Calculated properties

WC run on TiNb3C2 (space group P3m1) finished: density of states within about 0.2 eV of the Fermi level = 0.752 states/eV per atom
r²SCAN run on CaLa2GeN (space group P4/mmm, no. 123), on the lattice of CaLa2SnN finished: density of states within about 0.2 eV of the Fermi level = 0.451 states/eV per atom
MACE-MPA-0+D3(BJ) (machine-learned potential) run on ZrSnBr8 (space group P2, no. 3) finished: volume = 32.1 Å³ per atom
LDA run on W4Ru (space group I4/m, no. 87) (remark: doubtful: it includes the strain energy of another functional's geometry) finished: formation energy = 0.15 eV per atom
r²SCAN run on Hf2Zr2C (space group P-3m1, no. 164) finished: resistivity times mean free path, ρλ (along c) = 30.96 10⁻¹⁶ Ω m²
PBEsol run on LiNbIrGa (space group F-43m, no. 216) finished: mean electron effective mass = 0.28 electron masses
MACE-MPA-0 (machine-learned potential) run on CoCu (space group Amm2, no. 38) (remark: without LO-TO splitting) finished: highest zone-center phonon frequency = 240 cm⁻¹
LDA run on Heusler TiNi2In finished: formation energy = -0.41 eV per atom [measured: formation enthalpy = -114 kJ/mol (by high-temperature direct reaction calorimetry)]
PET-OMAD-S (machine-learned potential) run on Al7NP6 (space group I-4m2, no. 119) finished: lowest optical phonon at the zone centre (negative if imaginary) = 76.72 cm⁻¹
HSE06 run on Mo5WH6 (space group P-62m, no. 189) finished: formation energy = 0.05 eV per atom
PBEsol run on BaSrIr2Ge6 (space group Amm2, no. 38) finished: formation energy = -0.58 eV per atom
MS-PBEl run on ordered Mg1.5Zn0.5Ag (space group P4/mmm, no. 123) finished: density of states within about 0.2 eV of the Fermi level = 0.299 states/eV per atom